Computed values

According to AM05, TiV3Co4Ge4 in Pm has a density of states within about 0.4 eV of the Fermi energy of 0.880 states/eV per atom. According to PBEsol, K3AgH4 in No. 44 has an effective mass of electrons of 0.69 m_e. At the r²SCAN level, La3Li3Bi4 in I-43d shows a density of 7.852 g cm⁻³, a mean nearest-neighbour (NN) spacing of 2.921 angstrom, a unit cell dimension a of 10.25 angstrom and a mean distance d_avg of the 8 nearest atoms from the Li site of 2.984 angstrom. At the HSE06 level, LuCuO2 in No. 166 (under uniaxial strain of -0.8% in the [1-100] direction) shows a unit cell dimension a of 3.432 angstrom, a length of lattice vector c of 17.22 angstrom, a density of 7.634 g cm⁻³, a mean nearest-neighbour (NN) spacing of 1.931 angstrom, a minimum first-shell distance around Cu of 1.829 angstrom and a distance from Cu to its farthest first-shell neighbor of 1.829 angstrom. According to r²SCAN+D3(BJ), ZrPtS4 in No. 10 (under uniaxial strain of -0.5% in the [001] direction) has an effective mass of electrons of 0.45 m_e. At the rVV10 level, C6H12Cl2HgN4Se3 in No. 2 (remark: doubtful: it relaxed to a cell whose proportions differ from the given one's by over 8%) shows an E_form of -0.15 eV per atom. At the PBEsol level, Ta3FeCo7Sn in R3m (at 12 GPa) shows a unit cell dimension a of 4.670 angstrom, a length of lattice vector c of 22.64 angstrom, a density of 13.16 g cm⁻³, a mean nearest-neighbour (NN) spacing of 2.431 angstrom, a minimum first-shell distance around Sn of 2.725 angstrom and a distance from Sn to its farthest first-shell neighbor of 2.869 angstrom. According to rVV10, C7H9NO2S in No. 1 (remark: doubtful) has an effective mass of electrons of 1.88 m_e. At the HSE06 level, ScB6As7 in R3 shows an E_form of -0.03 eV per atom. Measurements on unstrained ZnSnP14 (Pnma) find a band gap of 1.6 eV. According to HSE06, ZnSnP14 in No. 62 (under uniaxial strain of -3% in the [010] direction) has a calculated minimum direct band gap of 1.878 eV and a σ_uniaxial (tensile > 0) of -5.853 GPa. Experimentally, InGaZnO4 (R-3m) has a band gap of 3.27 eV (powder, optical gap). At the DD-RSH-CAM level, InGaZnO4 in No. 160 shows a calculated electronic band gap of 4.33 eV. At the r²SCAN level, Ni2SiO4 spinel (under an applied pressure of 20 GPa) shows an effective mass of electrons of 1.43 m_e. At the PBEsol level, CaCoSb2 in No. 129 shows a density of states within about 0.2 eV of the Fermi energy of 0.515 states/eV per atom, a spin polarization around the Fermi energy of 11.34 % and a maximum spin magnetic moment on a single atom of 0.588 μB. At the r²SCAN level, SrAu4Sn in No. 216 (fixed CaAu4Sn cell) shows a mean nearest-neighbour (NN) spacing of 2.958 angstrom and a mean distance d_avg of the 16 nearest atoms from the Sr site of 3.319 angstrom. According to BEEF-vdW, Pb4Fe3O8I in No. 123 (under an applied pressure of 3 GPa) has a density of states within about 0.4 eV of the Fermi energy of 0.400 states/eV per atom, a spin polarization around the Fermi energy of -65.14 % and a maximum spin magnetic moment on a single atom of 3.638 μB. According to HSE06, TiMoCu4Ag2 in No. 115 has a calculated electronic band gap of 0.00 eV. At the PBEsol level, Ca2CoZnO2S2 in No. 156 shows an E_form of -1.76 eV per atom. At the PET-OMat-S (machine-learned potential) level, Hf2AlSi2 in No. 71 (remark: without LO-TO splitting) shows a highest-frequency Γ mode without LO–TO splitting of 460 cm^-1. At the HSE06 level, YLu2TaO7 in No. 63 ((001) plane strained biaxially by +1.5%) shows a distance from Y to its farthest first-shell neighbor of 2.642 angstrom and an out-of-plane strain normal to (001) of -0.902 %. At the HSE03 level, a sheet of PbFBr (on the lattice of PbFI) shows an ionisation energy of 7.75 eV. According to LDA, NbWSe4 in No. 6 has a calculated electronic band gap of 0.00 eV. According to PET-OMat-S (machine-learned potential), ordered InAu2Sb0.5As0.5 in No. 139 has a cell volume per atom of 22.9 Å^3/atom. According to PBEsol, LaMnSbO6 in No. 149 ((0001) plane strained biaxially by +2%) has a unit cell dimension a of 5.225 angstrom, a length of lattice vector c of 5.066 angstrom, a density of 5.706 g cm⁻³, a mean nearest-neighbour (NN) spacing of 1.985 angstrom, a minimum first-shell distance around Mn of 1.916 angstrom and a distance from Mn to its farthest first-shell neighbor of 1.916 angstrom. At the GFN1-xTB (tight binding) level, Al2PAs in P-4m2 (on the lattice of Ga2PAs) (remark: without LO-TO splitting) shows a highest-frequency Γ mode without LO–TO splitting of 365 cm^-1.